Computed values

| Formula | Space group | System | measured | Theory | Remark | Result |
|---|---|---|---|---|---|---|
| tetragonal Cu2CrS4 | No. 111 | +2% biaxial strain in the (001) plane | - | r2SCAN+rVV10 | - | atomic volume 20.4 Å³/atom |
| tetragonal K3O4F | No. 139 | - | - | AM05 | - | DOS near EF (about ±0.2 eV) 1.280 states/eV per atom |
| orthorhombic KH2I | No. 59 | - | - | BEEF-vdW | doubtful: it relaxed to a cell whose proportions differ from the given one's by over 8% | lowest zone-center optical phonon frequency (negative if imaginary) -155.2 1/cm |
| monoclinic Ba2Ag5LaSe5S | No. 8 | +1% biaxial strain in the (010) plane | - | DFT-PBEsol | without LO-TO splitting | highest-frequency Γ mode without LO–TO splitting 225 1/cm |
| tetragonal HfSnSi2O8 | No. 119 | - | - | DFT-PBEsol | - | average electron effective mass 0.42 m_e |
| tetragonal WNi4Al3 | No. 139 | - | - | PBEsol+SOC | - | DOS near EF (about ±0.2 eV) 0.525 states/eV per atom |
| reidite (ZrSiO4) | - | +2.4% biaxial strain in the (001) plane | - | DD-PBE0 | - | theoretical minimum vertical band gap 6.484 eV |
| tetragonal Y5Ga | No. 123 | - | - | DFT-PBEsol | - | lowest zone-center optical phonon frequency (negative if imaginary) 59.40 1/cm; basal-plane resistivity due to electron-phonon scattering at room temperature 73.07 μΩ·cm; phonon resistivity ρph parallel to c at room temperature 99.75 μΩ·cm; electron-phonon interaction constant lambda 0.585; electron mean free path λ (300 K) 2.183 nm |
| rhombohedral SnSe2 | No. 160 | - | - | optPBE-vdW | - | lowest zone-center optical phonon frequency (negative if imaginary) 53.03 1/cm |
| tetragonal Ir3Si2Al | No. 123 | - | - | DFT-HSE06 | - | theoretical energy band gap 0.00 eV |
| TiCu2Al | Fm-3m | +0.8% biaxial strain in the (001) plane | - | HISS | - | theoretical energy band gap 0.00 eV |
| Ta3GeAs5 | C2 | - | - | DFT-PBEsol | - | compression modulus 158 GPa |
| orthorhombic ZnCuSb2 | No. 38 | - | - | DFT-PBEsol | - | theoretical energy band gap 0.00 eV |
| tetragonal TaIn3 | No. 139 | - | - | PET-OMat-S (machine-learned potential) | - | lowest zone-center optical phonon frequency (negative if imaginary) 60.41 1/cm |
| triclinic KSnS3 | No. 2 | -3% biaxial strain in the (001) plane | - | DFT-r2SCAN | - | theoretical minimum vertical band gap 1.946 eV |
| MAX-phase Zr2InN | - | - | - | HSE12 | - | lowest zone-center optical phonon frequency (negative if imaginary) 67.49 1/cm |
| tetragonal KAlSnO4 | No. 82 | - | - | DFT-r2SCAN | - | density ρ 3.343 g cm⁻³; mean NN distance 1.929 angstrom; cell length a 5.621 angstrom; lattice parameter c 7.821 angstrom; mean distance between the tin site and the 4 closest atoms 1.940 angstrom |
| orthorhombic CaMg5Ge2O2 | No. 44 | - | - | rev-vdW-DF2 | doubtful: it includes the strain energy of another functional's geometry | ΔEf -1.26 eV atom⁻¹ |
| hexagonal Sc3Cu4Si2 | No. 189 | on the lattice of Sc3Zn4Si2 | - | DFT-r2SCAN | - | basal-plane resistivity due to electron-phonon scattering at room temperature 35.84 μΩ·cm; phonon resistivity ρph parallel to c at room temperature 18.68 μΩ·cm; electron-phonon interaction constant lambda 0.351; electron mean free path λ (300 K) 5.527 nm |
| rhombohedral HfS2 | No. 166 | +0.5% uniaxial strain along [0001] | - | rev-vdW-DF2 | - | elastic strain energy 0.007 meV/atom; axial stress under uniaxial loading (tensile positive) 0.160 GPa |
| rhombohedral NaAlS2 | No. 166 | - | - | DFT-r2SCAN | - | reciprocal of the direction-averaged inverse hole effective mass 0.793 m_e |
| tetragonal Ag2HgGeTe4 | No. 82 | - | - | SG4 | - | ΔEf -0.03 eV atom⁻¹ |
| rhombohedral KB2SbO6 | No. 148 | - | - | DFT-r2SCAN | - | low-frequency dielectric constant 6.3 |
| trigonal ordered MgSe0.5Te0.5 | No. 156 | -1.5% biaxial strain in the (0001) plane | - | DFT-PBEsol | - | atomic volume 29.1 Å³/atom |
| tetragonal Hf3PtCu2 | No. 123 | - | - | TM | doubtful: the cell isn't fully relaxed | atomic volume 16.8 Å³/atom |
| tetragonal K2MgBr2I2 | No. 139 | - | - | DFT-r2SCAN | - | atomic volume 35.6 Å³/atom |
| tetragonal Cs2SrPbBi2 | No. 115 | - | - | DFT-HSE06 | - | elastic constant C33 20.03 GPa; elastic constant C44 3.72 GPa; Poisson's ratio νH in the Hill approximation 0.355; speed of sound (longitudinal, polycrystalline) 1.950 km/s; polycrystalline shear wave velocity 0.924 km/s; θD from the mean sound velocity 85.13 K |
| antiperovskite Co3MgC | No. 221 | - | - | LDA (VWN) | - | DOS near EF (about ±0.2 eV) 0.866 states/eV per atom; spin polarization ratio near the Fermi energy -37.18 %; largest on-site spin moment 0.334 μB |
| RhPt5 | Cmmm | +3% biaxial strain in the (010) plane | - | rMGGAC | - | DOS near EF (about ±0.2 eV) 1.725 states/eV per atom |
| MnGa | Pm-3m | - | - | DFT-HSE06 | - | DOS near EF (about ±0.2 eV) 0.376 states/eV per atom; spin polarization ratio near the Fermi energy -15.83 %; largest on-site spin moment 4.268 μB |
| SrTiN2 | R-3m | - | - | PET-OMAD-S (machine-learned potential) | - | elastic constant C44 123.8 GPa; Poisson's ratio νH in the Hill approximation 0.228; speed of sound (longitudinal, polycrystalline) 7.560 km/s; polycrystalline shear wave velocity 4.487 km/s; θD from the mean sound velocity 638.2 K |
| ceria (CeO2) | Fm-3m | +1.5% uniaxial strain along [001], other dimensions held | unstrained CeO2 (fluorite, Fm-3m): band gap 3.23 eV (diffuse reflectance) | M05 | - | theoretical energy band gap 4.35 eV |